Simulation summary

formula & space group & system & method & remark & result & experiment \\
\hline
ordered Ga0.6Al0.4P & Cm, #8 & - & GGA-PBE & - & unit-cell edge length a 6.745 angstrom; cell length b 3.895 angstrom; cell parameter along the c axis 16.04 angstrom & - \\
LiAgTa2O6 & R3, #146 & Sn substituting for Ta (SnTa) (site 1 of 2), site fraction 1/8 & GGA-PBEsol & - & calculated width of the largest electronic gap close to E_F 2.430 eV; calculated E_gap (HOMO-LUMO) 0.000 eV & - \\
YSc2AlN4(11-20) surface & R3m, #160 & 4.8-Å-thick slab & GGA-PBE & - & calculated smallest valence-to-conduction band gap at the same k-point 1.153 eV & - \\
rhombohedral perovskite LaAlO3 & - & Sr substituting for La (SrLa), 25% Sr doping & mBJ & - & calculated width of the largest electronic gap close to E_F 4.132 eV; calculated E_gap (HOMO-LUMO) 0.000 eV & undoped LaAlO3 (R-3c): band gap = 5.6 eV (single crystal, optical measurement) \\
ordered Hf0.5Ti0.5Si & - & (100)-oriented film, thickness: approx. 7 Å, indexing: ordered cell & revPBE & - & WF 3.40 eV & - \\
CoAuAs2S2(100) surface & P21, #4 & 5.9-Å-thick slab & GGA-PBE & - & WF 4.80 eV & - \\
ordered Mg0.4Zn0.6O & Imm2, #44 & N substituting for O (NO) (site 3 of 3), 20% N doping & r²SCAN & doubtful & highest spin moment of any atom 0.594 μB & - \\
ordered YSc0.5In0.5N2(100) surface & I-4m2, #119 & 12.0-Å-thick slab & LDA & - & E_vac − E_CBM 2.93 eV & - \\